{"formula": "Tm7P3S6", "sg": "P-31m", "case": "against: TiO2", "xc": "G0W0 from r2SCAN", "remark": "4f levels left out", "calculated QP gap at the G0W0 level [eV]": 1.46}
{"formula": "ZrCoBi", "sg": "No. 216", "xc": "r2SCAN", "K0 [GPa]": 131}
{"formula": "W3Mo3Ge2Si10", "sg": "No. 99", "case": "H at an interstitial site", "xc": "r2SCAN", "interstitial hydrogen binding energy [eV]": -1.31, "volume change on inserting one H atom [Å^3]": 3.2, "M_tot(host cell + one H atom) − M_tot(host cell) [μ_B]": 0.00}
{"formula": "NaLaTe2", "sg": "No. 166", "xc": "r2SCAN+rVV10", "average surface energy γ_avg of the Wulff particle [J/m^2]": 0.43, "equilibrium crystal shape (ECS) flatness": 1.28, "elongation ratio of the Wulff shape": 1, "sphericity Ψ of the equilibrium particle shape": 0.84, "E_f of a 5 nm nanoparticle [eV per atom]": -1.514}
{"formula": "MoGaAl", "sg": "No. 63", "xc": "r2SCAN", "magnetic moment per atom [μB per atom]": 0.0}
{"formula": "SrNiO3", "sg": "No. 62", "xc": "r2SCAN", "magnetic moment per atom [μB per atom]": 0.0}
{"formula": "MgCd3Te4", "sg": "No. 31", "xc": "HSE06", "calculated Eg (direct) [eV]": 1.98}
{"formula": "Ca2Ti5O9", "sg": "No. 25", "xc": "r2SCAN+U", "magnetic moment per atom [μB per atom]": 0.0}
{"formula": "Na3CaOF3", "sg": "No. 221", "xc": "r2SCAN", "K0 [GPa]": 69}
{"formula": "Ca2C3H3IBr3", "sg": "No. 147", "xc": "r2SCAN", "D_calc [g/cm3]": 3.06, "energy above the convex hull of competing phases [meV/atom]": 29, "cohesive energy per atom [eV per atom]": 4.42}
{"formula": "CdAlSbSe", "sg": "R3m", "xc": "r2SCAN", "D_calc [g/cm3]": 4.87, "energy above the convex hull of competing phases [meV/atom]": -27, "cohesive energy per atom [eV per atom]": 2.98}
{"formula": "Mn4Pd9In3", "sg": "No. 139", "xc": "r2SCAN", "K0 [GPa]": 143}
{"formula": "Ba2PtSi2O7", "sg": "P-421m", "xc": "HSE06", "calculated electronic band gap [eV]": 3.5}
{"formula": "Y4V3SiO16", "sg": "Cm", "xc": "r2SCAN+U", "remark": "the magnetic order is undecided", "maximum on-site magnetic moment [μ_B]": 0.19, "μ0M [T]": 0.04, "absolute spin polarisation at the Fermi level [%]": 99, "energetic preference for ferromagnetism over the lowest-lying alternative ordering [meV per magnetic atom]": 0.0}
{"formula": "L10 PtHg", "xc": "r2SCAN-L", "magnetic moment per atom [μB per atom]": 0.0}
{"formula": "Mn5CoN2", "sg": "No. 65", "xc": "r2SCAN", "K0 [GPa]": 124}
{"formula": "MgAl2Ta2WN6", "sg": "No. 63", "xc": "r2SCAN", "K0 [GPa]": 307}
{"formula": "NiTi11O24(100)", "sg": "No. 71", "case": "on: anion, u: Ni 4.4", "xc": "r2SCAN+U with 4.4 eV on Ni", "H adsorption energy at an anion site [eV]": -2.90}
{"formula": "HoErTaB6", "sg": "P6mm", "case": "(11-26) surface", "xc": "r2SCAN+rVV10", "specific surface energy [J/m^2]": 2.9}
{"formula": "Cu24As7PoS31Br", "sg": "No. 8", "xc": "r2SCANh", "volume [A^3/atom]": 18}
{"formula": "IrPS", "sg": "Pca21", "case": "(010) surface", "xc": "r2SCAN", "remark": "on (010), next to Ir and S", "H2 dissociation barrier starting from the gas-phase molecule at the r2SCAN level [eV]": 0.61, "r²SCAN barrier height ΔE‡ for dissociating adsorbed H2 [eV]": 1.09, "r2SCAN transition-state energy for H2 dissociation [eV]": 0.61, "energy of dissociatively adsorbed H2 with adjacent fragments, using the r²SCAN functional [eV]": 0.06}
{"formula": "NaAg2CuHf2O6", "sg": "No. 12", "xc": "r2SCAN", "modulus of rigidity [GPa]": 34, "Young's modulus of elasticity [GPa]": 92}
{"formula": "CrTi23O48", "sg": "No. 1", "xc": "r2SCAN", "remark": "the magnetic order is undecided", "maximum on-site magnetic moment [μ_B]": 1.60, "μ0M [T]": 0.03, "energetic preference for ferromagnetism over the lowest-lying alternative ordering [meV per magnetic atom]": 0.0}
{"formula": "Zr2VAl3", "sg": "R-3m", "case": "(11-23) surface", "xc": "r2SCAN", "specific surface energy [J/m^2]": 1.9}
{"formula": "BiInO3", "sg": "No. 62", "xc": "r2SCAN", "modulus of rigidity [GPa]": 42, "Young's modulus of elasticity [GPa]": 108}
{"formula": "BaTiN2", "sg": "No. 61", "xc": "r2SCAN+rVV10", "ΔHf [eV per atom]": -1.5}
{"formula": "KBa7Sr7Gd(O2)16", "sg": "No. 1", "xc": "HSE06", "calculated electronic band gap [eV]": 4.8}
{"formula": "K3CaY3Sc6Ni6Bi8Se3", "sg": "No. 156", "xc": "r2SCAN+rVV10", "energy above the convex hull of competing phases [meV/atom]": 55, "density of states at the Fermi energy [per eV per atom]": 0.16}
{"formula": "Ba2Sc2(B2O5)(BO3)2", "sg": "No. 2", "case": "ion: Pb2+", "xc": "r2SCAN with spin-orbit coupling, ΔSCF", "Stokes shift of the Pb²⁺ emission [eV]": 1.55}
{"formula": "Zn4B6O13", "sg": "No. 217", "experimental value": "band gap 5.71 eV (UV cutoff edge in transmission)", "xc": "HSE06", "calculated electronic band gap [eV]": 5.5}
{"formula": "YZr2VO8(112)", "sg": "No. 121", "xc": "r2SCAN", "specific surface energy [J/m^2]": 1.3}
{"formula": "Zr5CN4", "sg": "P63/mmc", "case": "dilute Cu solute", "xc": "r2SCAN", "dissolution energy of copper [eV]": 1.85, "solution energy of Cu referenced to its chemical potential at saturation [eV]": 1.85, "lattice volume change per dissolved copper atom [Å^3]": -0.9, "solution enthalpy difference (at saturation minus from the element) [eV]": 0.00}